- hcp La (P6$_{3}$/mmc, #194), biaxial ε$_{∥}$ = +1.6%, (0001) plane: r2SCAN meta-GGA (remark: doubtful) total energy per atom referenced to zero strain 3.482 meV/atom
- HfTaTi$_{2}$O$_{8}$ (Pmmm, #47), biaxial ε$_{∥}$ = +1%, (001) plane: DFT (PBEsol) theoretical energy gap 0.0 eV
- VTaO$_{4}$ (P2$_{1}$, #4): MACE-MPA-0 (machine-learned potential) frequency of the lowest Γ-point optical mode (negative values denote imaginary frequencies) 102.6 cm⁻¹
- 4H-Ge, +4.5% biaxial strain in (0001), no Poisson relaxation: r2SCAN meta-GGA total energy per atom referenced to zero strain 46.08 meV/atom, average in-plane stress (tensile positive) 6.440 GPa
- SiGeO$_{4}$ (P$\bar{4}$2$_{1}$m, #113): HSE06 hybrid DFT theoretical energy gap 4.6 eV
- TiTa$_{2}$NbO$_{8}$ (Immm, #71), 6 GPa: r2SCAN meta-GGA density of states within about 0.4 eV of the Fermi energy 0.477 states/eV per atom
- K$_{5}$Sr$_{2}$P$_{3}$ (Fmmm, #69): PBE+D3(BJ) direction-averaged hole mass m$_{h}$ (harmonic mean) 0.640 m_e
- NbNi$_{12}$In$_{3}$ (P4/mmm, #123): DFT (PBE) highest spin magnetic moment among all atomic sites 0.260 μB
- Al$_{2}$B$_{2}$N$_{3}$P (Pmm2, #25): DFT-LDA (remark: doubtful: it includes the strain energy of another functional's geometry) E$_{form}$ -0.4 eV/atom
- ScAgBr$_{4}$ (P2/m, #10): PBE+D3(BJ) theoretical E$_{g}$ (direct) 1.347 eV
- HfN (P6$_{3}$/mmc, #194), 5 GPa: LAK density of states within about 0.2 eV of the Fermi energy 0.242 states/eV per atom
- In$_{6}$P$_{3}$As$_{2}$Sb (P$\bar{4}$m2, #115): DFT (PBEsol) mean atomic volume 28 Å³/atom
- TiSnS$_{3}$Se (P3m1, #156), biaxial ε$_{∥}$ = +0.8%, (0001) plane: PBE+D3(BJ) (0001) out-of-plane strain -0.564 %
- TiNb$_{2}$TaC$_{4}$ (P2/m, #10): DFT (PBEsol) frequency of the lowest Γ-point optical mode (negative values denote imaginary frequencies) 132.4 cm⁻¹
- Al$_{2}$S$_{3}$ (R$\bar{3}$c, #167), +3% biaxial strain in (0001), no Poisson relaxation: PET-MAD-S 1.6 (machine-learned potential) total energy per atom referenced to zero strain 23.57 meV/atom, average in-plane stress (tensile positive) 6.794 GPa
- Cs$_{2}$PbCdCl$_{6}$ (P4/mmm, #123), +1% biaxial strain in (001), no Poisson relaxation: WC direction-averaged hole mass m$_{h}$ (harmonic mean) 0.256 m_e
- CdSeO$_{3}$ (Pnma, #62): DFT (PBEsol) mean atomic volume 12 Å³/atom [experiment: volume = 13.43 Å³/atom (298 K, diffraction)]
- KGdSeTe (R3m, #160), biaxial ε$_{∥}$ = +2.25%, (0001) plane: DFT (PBE) (0001) out-of-plane strain -1.652 %
- Pb$_{2}$BiTaO$_{6}$ (Fm$\bar{3}$m, #225): DFT-LDA theoretical energy gap 0.7 eV
- Cd$_{5}$Zn$_{5}$S$_{2}$Se$_{8}$ (Cm, #8): PET-MAD-S 1.6 (machine-learned potential) E$_{form}$ -0.8 eV/atom
- NbC (P6$_{3}$/mmc, #194): DFT (PBE) mean atomic volume 13 Å³/atom [experiment: NbC (Fm-3m): volume = 11.16 Å³/atom (diffraction)]
- W2CSi (R-3m): r2SCAN meta-GGA a-axis lattice constant 2.902 Å, c lattice constant 20.72 Å, theoretical density 13.44 g/cm^3, nearest-neighbor distance averaged over all atoms 2.280 Å, shortest center-to-vertex distance in the Si coordination polyhedron 2.707 Å, longest Si–X distance (X = first-shell neighbor) 2.902 Å
- Cd2AsCl (P3m1), at 3 GPa: PBE+D3(BJ) mean atomic volume 25 Å³/atom
- TaSiCSn (Pmm2, #25): rev-vdW-DF2 (remark: doubtful) average Fermi velocity 3.867 10⁵ m/s
- FeCo$_{2}$Ge (Fm$\bar{3}$m, #225), in the FeCo$_{2}$In lattice: DFT (PBEsol) net magnetic moment μ 1.5 μB/atom [experiment: unstrained FeCo2Ge (full-Heusler, Fm-3m): saturation moment per atom = 1.385 μB]
- Hf$_{6}$CoNi$_{3}$Si$_{6}$ (Cm, #8), biaxial ε$_{∥}$ = +1.5%, (001) plane: DFT (PBEsol) a-axis lattice constant 9.929 Å, b 3.859 Å, c lattice constant 12.64 Å, theoretical density 10.11 g/cm^3, nearest-neighbor distance averaged over all atoms 2.445 Å, shortest center-to-vertex distance in the Si coordination polyhedron 2.265 Å
- MoSeTe (P-3m1): HSE06@PBE theoretical energy gap 0.8 eV
- BaPtP (P2$_{1}$3, #198), ε_[111] = +1.5%, uniaxial: DFT (PBEsol) density of states within about 0.4 eV of the Fermi energy 0.406 states/eV per atom, total energy per atom referenced to zero strain 1.619 meV/atom, axial stress under uniaxial loading (tensile positive) 1.563 GPa
- PbAl2HfO6 (P4/mmm), at 6 GPa: DFT (PBE) (remark: doubtful) direction-averaged hole mass m$_{h}$ (harmonic mean) 0.475 m_e
- Ga$_{2}$PAs (P3m1, #156): MACE-MPA-0 (machine-learned potential) (remark: without LO-TO splitting) top zone-centre optical mode 325 cm⁻¹
- ZrPtS$_{4}$ (C2/m, #12): PBE+D3(BJ) mean atomic volume 20 Å³/atom
- Tl2SrPbI6 (C2/m), -4.5% biaxial strain in the (001) plane, other dimensions held: r2SCAN meta-GGA electron effective mass m* 0.35 m_e